DFT results

When tetragonal YPS (P4₃2₁2) is calculated with DD-RSH-CAM, the computed band gap is 9.01 eV. We ran r2SCAN on tetragonal SnPbTi₂O₆ (I4mm) and found that its ΔH_f is -2.54 eV/atom. We ran r2SCAN on Cu-site Pd in rhombohedral CuGaTi₂O₆ (R3) (1 of 4 replaced) and found that its lattice parameter a is 5.090 angstrom, its unit cell dimension c is 13.78 angstrom, its average distance from the impurity site to the 3 nearest atoms is 2.196 angstrom and its change in cell volume per atom is 1.287 %. We ran HSE06 on Au substituting for Si in chalcopyrite MgSiAs2 (I-42d) (10% Au) (remark: doubtful: the moment doesn't fit the electron count, so bands are partly filled on this k-mesh) and found that its computed maximum gap around the Fermi energy is 1.152 eV, its computed gap between the highest occupied and lowest unoccupied levels is 0.000 eV, its net spin magnetic moment per cell is 1.25 μ_B and its highest spin moment of any atom is 0.185 μ_B. In experiments on undoped MgSiAs2 (I-42d), the band gap is 1.83 eV. We ran PBEsol on a (112̄0)-oriented film of RbMgCrBr₆ (around 10 angstroms thick, outermost bromine swapped out for iodine) and found that its electron affinity is 5.46 eV. We ran PBEsol on the (110) face of half-Heusler ScPtSn (d_slab = 9.0 Å) and found that its density of states within about 0.2 eV of the Fermi energy is 0.756 states/eV per atom. When orthorhombic Rh₃Ga (Pmmn) is calculated with PBEsol, the density of states within about 0.2 eV of the Fermi energy is 0.918 states/eV per atom, the Voigt–Reuss–Hill shear modulus is 76.49 GPa, the Young's modulus E in the Hill approximation is 208.0 GPa, the ν_VRH is 0.360, the polycrystalline P-wave velocity is 5.497 km/s and the polycrystalline transverse sound velocity is 2.573 km/s. We ran vdW-DF-cx on the (101̄0) face of hexagonal CaNi₂Ga (P6₃/mmc) (d_slab = 10.6 Å) and found that its workfunction is 3.62 eV. When a (0001)-oriented film of Au₂Ag₃ (film thickness ~12 Å, {111}-oriented with respect to the parent cubic axes, Li in place of the outermost Ag) is calculated with HSE06, the density of states within about 0.2 eV of the Fermi energy is 0.309 states/eV per atom. When the (112̄0) face of rhombohedral PtNi₆ (R3̄m) (d_slab = 5.1 Å) is calculated with PBEsol, the mean distance to the closest neighbouring atom is 2.376 angstrom, the film thickness (nucleus to nucleus) is 4.137 angstrom and the min. internuclear distance is 2.343 angstrom. When orthorhombic Ni₅Ag₃ (Fmmm) is calculated with MACE-MPA-0 (machine-learned potential), the ΔH_f is 0.27 eV/atom. When the (100) face of tetragonal CuHg₂BS₄ (I4̄) (d_slab = 10.9 Å) is calculated with r2SCAN, the surface energy per unit area is 0.61 J m-2.